{"compound": "chalcopyrite CuInS2", "space_group": "I-42d", "system": "Ca substituting for Cu, 1 in 8", "method": "SG4", "substitutional energy [eV]": -1.57}
{"compound": "hexagonal Cu4Ti3Ge2(10-10)", "space_group": "P-62m", "system": "film thickness 21.2 Å", "method": "r2SCAN+rVV10", "DOS within ~0.2 eV of E_F [states/eV per atom]": 0.518}
{"compound": "AgGaO2", "space_group": "Pna21", "method": "DFT-r2SCAN", "average volume per atom [Å^3/atom]": 13.6, "observed": "volume = 13.59 Å³/atom (293 K, diffraction)"}
{"compound": "CaIrGa3", "space_group": "I4mm", "method": "DFT-r2SCAN", "DOS within ~0.2 eV of E_F [states/eV per atom]": 0.449}
{"compound": "tetragonal GaRhSr(100)", "space_group": "P4/nmm", "system": "film thickness 13.1 Å", "method": "DFT-PBEsol", "work function Φ [eV]": 3.05}
{"compound": "Ca2CoTeO6", "space_group": "P21/c", "system": "(010) surface, 8.4 Å film", "method": "DFT-r2SCAN", "magnetic moment per atom [μ_B/atom]": 0.37}
{"compound": "tetragonal Ga5Co2Hf(100)", "space_group": "I4/mmm", "system": "film thickness 3.9 Å", "method": "DFT-r2SCAN", "DOS within ~0.2 eV of E_F [states/eV per atom]": 0.582, "spin polarization around the Fermi energy [%]": -15.90, "largest atomic spin magnetic moment [μB]": 1.713}
{"compound": "orthorhombic MnBaF4", "space_group": "Cmc21", "system": "Fe on the Mn site, 1 of 4 replaced", "method": "DFT-HSE06", "remark": "not the ground state", "computed largest energy gap near the Fermi level [eV]": 3.686, "computed HOMO-LUMO energy gap ΔE_HL [eV]": 3.686, "total magnetic moment per cell [μB]": 19, "largest atomic spin magnetic moment [μB]": 4.424}
{"compound": "orthorhombic Ga4PtPd3La3", "space_group": "Imm2", "method": "DFT-PBEsol", "longitudinal acoustic velocity (polycrystalline average) [km s⁻¹]": 3.729, "aggregate shear-wave velocity V_S [km s⁻¹]": 1.583, "Debye temperature from elastic wave velocities [K]": 193.8}
{"compound": "Cs2Tl3Cl5", "space_group": "C2/m", "system": "(010) surface, 9.1 Å film", "method": "DFT-HSE06", "electron affinity [eV]": 1.12}
{"compound": "trigonal W3NbS3Se5", "space_group": "P3m1", "system": "neutral vacant S site (site 1 of 3), 36-atom cell, μ_i = μ_i(pure element)", "method": "DFT (LDA)", "remark": "doubtful: it includes the strain energy of another functional's geometry", "defect formation energy [eV]": 3.95}
{"compound": "W2MoGe3Si3", "space_group": "Cm", "system": "neutral Ge vacancy (next to 2 Ge, 2 Mo, 3 Si and 3 W), 27-atom cell", "method": "DFT (LDA)", "DOS within ~0.4 eV of E_F [states/eV per atom]": 0.353}
{"compound": "Pt5Ni7", "space_group": "C2/m", "system": "(001) surface, 11.0 Å film", "method": "DFT-r2SCAN", "remark": "doubtful", "work function Φ [eV]": 5.04}
{"compound": "spinel Ni2GeO4", "system": "In on the Ni site, 1 of 8 replaced", "method": "DFT-PBEsol", "substitutional energy [eV]": -0.75}
{"compound": "VW", "system": "(001) film, about 9 Å thick ({110} on the underlying cubic axes), with Cr for the outermost V", "method": "DFT-r2SCAN", "DOS within ~0.2 eV of E_F [states/eV per atom]": 0.772}
{"compound": "monoclinic TiGeTe6", "space_group": "C2/m", "method": "r2SCAN+D3(BJ)", "directional harmonic mean hole mass ⟨1/m_h*⟩⁻¹ [m₀]": 0.397}